In2ScYN4 in R-3m, R-3m order with 33% unlike pairs | PBEsol | density 6.886 g/cm³ | mean distance to the nearest neighbour 2.314 Å | lattice constant a 3.314 Å | lattice constant c 63.80 Å
Ga2SeS in R3m | PBE+D3(BJ) | density 4.487 g/cm³ | mean distance to the nearest neighbour 2.419 Å | lattice constant a 3.696 Å | mean distance from the Ga site to its 4 nearest neighbours 2.429 Å
SnTiAs2S2 in Imm2 | PBE | density 5.173 g/cm³ | mean distance to the nearest neighbour 2.533 Å | lattice constant a 3.422 Å | lattice constant b 5.230 Å | mean distance from the S site to its first shell of neighbours 3.003 Å
HfF2Br2 in Cmmm | PBE+D3(BJ) | density 4.353 g/cm³ | mean distance to the nearest neighbour 2.251 Å | lattice constant a 4.156 Å | lattice constant b 16.63 Å | lattice constant c 4.153 Å | mean distance from the Hf site to its 4 nearest neighbours 2.077 Å
Ti2TaZrSi4 in Pmmm | PBEsol | density 6.480 g/cm³ | mean distance to the nearest neighbour 2.596 Å | lattice constant a 3.649 Å | lattice constant b 4.471 Å | lattice constant c 7.545 Å | mean distance from the Ta site to its 12 nearest neighbours 2.848 Å
LiHfGe in I4/mmm | PBEsol | density 8.482 g/cm³ | mean distance to the nearest neighbour 2.682 Å | lattice constant a 3.743 Å | lattice constant c 14.43 Å | mean distance from the Li site to its 12 nearest neighbours 2.838 Å
Sc3YIn2Ga3P9 in P31m | PBEsol | density 4.651 g/cm³ | mean distance to the nearest neighbour 2.598 Å | lattice constant a 6.466 Å | lattice constant c 9.280 Å | mean distance from the P site to its 6 nearest neighbours 2.655 Å
InGaPSb in P3m1 | PBEsol | density 5.190 g/cm³ | mean distance to the nearest neighbour 2.551 Å | lattice constant a 4.198 Å | lattice constant c 7.071 Å | mean distance from the P site to its 4 nearest neighbours 2.513 Å
Pt5Sr in P6/mmm | PBEsol | density 16.04 g/cm³ | mean distance to the nearest neighbour 2.750 Å | lattice constant a 5.407 Å | lattice constant c 4.348 Å | mean distance from the Sr site to its 18 nearest neighbours 3.353 Å [expt.: density = 16.14 g/cm³ (Cu5Ca type), a = 5.397, c = 4.364 Å (diffraction)]
Li2O (lithium oxide) in Fm-3m, +1.2% biaxial strain in the (001) plane | PBE | density 1.961 g/cm³ | mean distance to the nearest neighbour 2.018 Å | shortest distance from Li to its first shell of neighbours 2.018 Å | longest distance from Li to its first shell of neighbours 2.018 Å | strain normal to the (001) plane -0.217 % [expt.: unstrained Li2O (Fm-3m): density = 2 g/cm³ (293 K)]
LiMnF3 in P6322 | PBE (remark: not the ground state) | density 3.511 g/cm³ | mean distance to the nearest neighbour 2.042 Å | lattice constant a 5.178 Å | lattice constant c 4.843 Å | shortest distance from Mn to another atom 2.159 Å
Rh3NdC in Pm-3m, -1.5% biaxial strain in the (001) plane | PBEsol | density 10.80 g/cm³ | mean distance to the nearest neighbour 2.237 Å | shortest distance from Nd to its first shell of neighbours 2.905 Å | longest distance from Nd to its first shell of neighbours 2.951 Å | strain normal to the (001) plane 1.570 %
PbSiGe2 in P3m1 | PBEsol | density 6.096 g/cm³ | mean distance to the nearest neighbour 2.502 Å | lattice constant a 4.146 Å | lattice constant c 13.93 Å | mean distance from the Pb site to its 4 nearest neighbours 2.655 Å
ordered ZnSe0.5Te0.5 in P3m1 | PBE | density 5.310 g/cm³ | mean distance to the nearest neighbour 2.532 Å | lattice constant a 4.201 Å | lattice constant c 6.900 Å | shortest distance from Zn to another atom 2.482 Å
RbAu (rubidium auride) in Pm-3m | r2SCAN | density 6.808 g/cm³ | mean distance to the nearest neighbour 3.550 Å | lattice constant a 4.099 Å | mean distance from the Rb site to its 8 nearest neighbours 3.550 Å [expt.: density = 6.78 g/cm³ (CsCl type), a = 4.098 Å (single crystal, single-crystal structure refinement)]
ilmenite CdSnO3 in R-3 | r2SCAN | density 7.070 g/cm³ | mean distance to the nearest neighbour 2.092 Å | lattice constant a 5.490 Å | lattice constant c 15.07 Å | shortest distance from Sn to another atom 2.056 Å [expt.: a = 5.453, c = 14.96 Å; CdSnO3 (perovskite type, Pnma): density = 7.615 g/cm³ (X-ray cell volume)]
rock-salt ZnS in Fm-3m | PBE | density 4.862 g/cm³ | mean distance to the nearest neighbour 2.553 Å | lattice constant a 5.106 Å | mean distance from the Zn site to its 6 nearest neighbours 2.553 Å [expt.: ZnS (phase not stated): density = 4.08 g/cm³]
VNiNaO4 in Cmcm | PBEsol | density 4.126 g/cm³ | mean distance to the nearest neighbour 1.813 Å | lattice constant a 5.492 Å | lattice constant b 8.687 Å | lattice constant c 6.634 Å | mean distance from the Ni site to its 2 nearest neighbours 1.940 Å
CuPt-ordered In0.5Ga0.5Sb | PBE | density 5.341 g/cm³ | mean distance to the nearest neighbour 2.741 Å | lattice constant a 4.545 Å | lattice constant c 22.32 Å | mean distance from the Sb site to its 4 nearest neighbours 2.787 Å
TaCu in R-3m | r2SCAN | density 13.21 g/cm³ | mean distance to the nearest neighbour 2.781 Å | lattice constant a 2.781 Å | lattice constant c 13.77 Å | mean distance from the Ta site to its 12 nearest neighbours 2.791 Å
beta-MnNi | PBEsol | density 7.981 g/cm³ | mean distance to the nearest neighbour 2.486 Å | lattice constant a 2.870 Å | mean distance from the Mn site to its 12 nearest neighbours 2.614 Å [expt.: a = 2.98 Å (diffraction)]
SnTi3 in Pm-3m, +0.75% uniaxial strain along [001] | PBE | density 6.030 g/cm³ | mean distance to the nearest neighbour 2.934 Å | shortest distance from Ti to its first shell of neighbours 2.934 Å | longest distance from Ti to its first shell of neighbours 2.950 Å | mean transverse strain -0.340 % [expt.: unstrained SnTi3 (P63/mmc): density = 6 g/cm³]
TiNbCSi in R3m | r2SCAN | density 5.517 g/cm³ | mean distance to the nearest neighbour 2.287 Å | lattice constant a 3.077 Å | lattice constant c 19.91 Å | mean distance from the Ti site to its 3 nearest neighbours 2.099 Å
TaInSn2O6 in P4/mmm | PBE | density 7.464 g/cm³ | mean distance to the nearest neighbour 2.163 Å | lattice constant a 4.100 Å | lattice constant c 8.326 Å | mean distance from the In site to its 6 nearest neighbours 2.099 Å